At the HSE06 level, Se (P3121) (-0.75% biaxial strain in the (0001) plane) shows a calculated direct gap E_g,dir of 1.068 eV. In the lab, unstrained Se (P3221) shows a smallest direct gap of 1.95 eV (at an unstated temperature).

At the PET-OMat-S (machine-learned potential) level, In2MnTiTe4 (I-42m) shows a highest phonon frequency at q = 0 for the cell used in the calculation of 273.3 1/cm.

At the HSE06 level, monoclinic SbNb2VO10 (Pm) shows a calculated VBM–CBM gap of 1.72 eV.

According to rigid-ion Morse (force field), argutite (GeO2) (uniaxial strain ∥ [001]: -1.5%) has a V/N of 9.3 Å³ per atom. In experiments on unstrained GeO2 (P42/mnm), the volume is 9.20 Å³/atom (diffraction).

At the MACE-MPA-0 (machine-learned potential) level, orthorhombic ZrSe2 (Pca2_1) (remark: doubtful: it includes the strain energy of another functional's geometry) shows a formation enthalpy of -1.16 eV/atom.

According to PBE, tetragonal Pb3Sn2Se2Te3 (I4mm) (remark: doubtful: the gap is so narrow that the bands may be inverted) has an average electron effective mass of 0.24 m_0.

At the LDA (VWN) level, monoclinic SnPtS2Se2 (Pm) (pressure: 2 GPa) shows a calculated VBM–CBM gap of 0.00 eV.

At the SevenNet-l3i5 (machine-learned potential) level, tetragonal BiBa2NbO6 (P4/mmm) shows an elastic stiffness c44 of 37.62 GPa, a VRH Poisson's ratio of 0.276, a polycrystalline longitudinal elastic wave velocity v_l of 5.140 km s⁻¹, an aggregate shear-wave velocity V_S of 2.861 km s⁻¹ and a θ_D from the mean sound velocity of 373.4 K.

According to SevenNet-l3i5 (machine-learned potential), tetragonal RhPtGa2 (P4/mmm) has a V/N of 14.8 Å³ per atom.

At the PBEsol level, La2FeCoO6 (C2/c) shows a calculated density of 7.321 g/cc, a ⟨d_NN⟩ of 2.014 angstrom, an a of 7.646 angstrom, a b-axis length of 7.594 angstrom, a cell parameter along the c axis of 7.635 angstrom and a conventional unit-cell parameter β of 90.84 deg.

At the PBEsol level, PbHgSSe (P4/mmm) shows a formation enthalpy of -0.26 eV/atom.

According to PW91, Ge3Si5 (P3m1) has a calculated direct gap E_g,dir of 0.289 eV.

At the r2SCAN level, monoclinic ZrTaNb4N6 (C2/m) shows a calculated VBM–CBM gap of 0.00 eV.

According to PBEsol, monoclinic Mg3Zn3W2N8 (Pm) (under biaxial strain of -1.5% in the (001) plane) has an E_strain of 4.083 meV atom⁻¹ and an avg. in-plane stress (+ = tension) of -3.402 GPa.

According to PBEsol, monoclinic NaNiS2 (C2/c) has a V/N of 17.9 Å³ per atom.

At the PET-OMat-S (machine-learned potential) level, MnFe3Pd2Co2 (P4mm) shows a K_0 of 163 GPa.

At the GLLB-SC level, tetragonal Mg2ZnO3 (I4/mmm) shows a calculated direct gap E_g,dir of 5.347 eV.

According to PET-OMat-S+D3(BJ) (machine-learned potential), orthorhombic Hf3Si3N8 (Imm2) has a K_0 of 160 GPa.

At the PBE level, tetragonal PbCaHf2O6 (P4/mmm) (pressure: 6 GPa) (remark: doubtful) shows a harmonic mean of the directional hole effective masses of 0.512 m_0.

At the PET-OMat-S (machine-learned potential) level, hexagonal TiNiGa (P-62m) shows a formation enthalpy of -0.55 eV/atom.

According to PBE, AlN (P63/mmc) (+1.5% uniaxial strain along [11-20]) has a harmonic mean of the directional hole effective masses of 0.655 m_0, an E_strain of 2.956 meV atom⁻¹ and a uniaxial stress (tension positive) of 7.348 GPa.

At the SevenNet-l3i5+D3(BJ) (machine-learned potential) level, monoclinic Bi3Se4Br (C2/m) (uniaxial strain ∥ [010]: +0.8%) shows a V/N of 28.3 Å³ per atom.

According to GW (G₀W₀@PBE), trigonal LaYO3 (P3m1) (under biaxial strain of -1.2% in the (11-20) plane) has a calculated direct gap E_g,dir of 5.875 eV.

At the PBE level, hexagonal Hf3Ta2WN6 (P-6) (uniaxial strain ∥ [1-100]: +3.6%) shows a V/N of 12.1 Å³ per atom.

At the optB88-vdW level, sulvanite-type Cu3TaSe4 (P-43m) (uniaxial strain ∥ [111]: +0.8%) shows a harmonic mean of the directional hole effective masses of 0.641 m_0, an E_strain of 0.187 meV atom⁻¹ and a uniaxial stress (tension positive) of 0.354 GPa.

At the r2SCAN level, tetragonal Ca2TiZrO6 (P4/mcc) shows a calculated VBM–CBM gap of 3.29 eV.

According to PBE, K2TaNbO6 (P4mm) (+1.5% uniaxial strain along [100], other dimensions held) has an E_strain of 3.036 meV atom⁻¹ and a uniaxial stress (tension positive) of 5.190 GPa.

At the PBEsol level, cubic CsHgBr3 (Pm-3m) shows a V/N of 33.8 Å³ per atom. In the lab, it shows a volume of 38.42 Å³/atom (diffraction).

At the LDA level, TaWIr3Cu (R3m) shows a calculated density of 19.06 g/cc, a ⟨d_NN⟩ of 2.539 angstrom, an a of 5.146 angstrom, a cell parameter along the c axis of 11.45 angstrom and an average Ir-site bond length (6 nearest neighbors) of 2.522 angstrom.

At the PBEsol level, Ni (Fm-3m) shows a density of states within about 0.2 eV of the Fermi energy of 1.663 states/eV per atom, an average v_F of 2.838 10⁵ m/s, a spin polarization near the Fermi level of -79.33 %, a polycrystalline shear modulus in the Voigt-Reuss-Hill approximation of 106.5 GPa, a Young's modulus E in the Hill approximation of 276.4 GPa and an elastic stiffness c44 of 146.4 GPa. In experiments on Ni (Fm-3m), the shear modulus is 75.8 GPa (fcc), the Young's modulus is 205 GPa (bulk) and the C44 is 120.1 GPa (single crystal, 303 K, rectangular parallelepiped resonance).

At the LDA level, trigonal GeSiO4 (P-3m1) (remark: doubtful: it includes the strain energy of another functional's geometry) shows a formation enthalpy of -2.30 eV/atom.

At the rigid-ion Morse (force field) level, polar orthorhombic ZrO2 (uniaxial ε_[001] = +1.6%, ε_⊥ = 0) shows an E_strain of 4.428 meV atom⁻¹ and a uniaxial stress (tension positive) of 7.718 GPa.